Simulation summary

2H-gallium arsenide (biaxial ε∥ = +3%, (0001) plane) was studied in MACE-MPA-0 (machine-learned potential), where its atomic volume equals 24.9 Å^3/atom. In experiments on unstrained GaAs (F-43m), the volume is 22.59 Å³/atom (diffraction).
AuCsSe in Cmcm, #63 was studied in GGA-PBEsol, where its atomic volume equals 35.4 Å^3/atom. As measured, it has a volume of 35.34 Å³/atom (diffraction).